Calculated properties

| Compound | Symmetry | Functional | Remark | Calculated energy gap [eV] | measured |
|---|---|---|---|---|---|
| orthorhombic CaHfO3 | - | r²SCAN | - | 5.0 | - |
| pyrophyllite dehydroxylate (Al2Si4O11) | - | HSE06 | - | 6.1 | - |
| wurtz-kesterite Li2ZnSnS4 | - | DD-RSH-CAM with spin-orbit coupling | - | 4.2 | band gap = 2.87 eV (powder, diffuse reflectance) |
| monoclinic Na2MnGeO4 | Pc, #7 | HSE06 | - | 3.3 | - |
| yavapaiite-type SrGe(PO4)2 | C2/m, #12 | G0W0 with spin-orbit coupling | - | 8.0 | - |
| hexagonal Sc3Zr2Si3 | P63/mcm, #193 | r²SCAN | - | 0.0 | - |
| tetragonal Zn4TeSe2S | I-42m, #121 | G0W0 with spin-orbit coupling | - | 2.5 | - |
| cubic PaSc3Pd12 | Im-3m, #229 | r²SCAN | - | 0.0 | - |
| rhombohedral CePa2O7 | R-3m, #166 | HSE06 | - | 3.0 | - |
| Cd4MnTe5 | I-4 | HSE06 | - | 1.9 | Cd0.8Mn0.2Te (alloy, F-43m): band gap = 1.9 eV (0 K, band-edge photoluminescence) |
| Cs2CdGeTe4 | I-42m | HSE06 | - | 1.4 | - |
| Sr2CaMoO6 | I4/m | HSE06 | - | 3.7 | Sr2CaMoO6 (P21/c): optical gap = 2.7 eV (at room temperature, from the onset of optical absorption) |
| tetragonal TiSnO4 | I41/amd, #141 | HSE06 | - | 4.0 | - |
| rock-salt SnTe | Fm-3m | r2SCAN+rVV10 | without spin-orbit coupling | 0.1 | band gap = 0.18 eV (rock salt) |
| PrAl2Si2 | P-3m1 | r²SCAN | 4f levels left out | 0.0 | - |
| triclinic Rb2Te3O7 | P-1, #2 | HSE06 | - | 4.4 | - |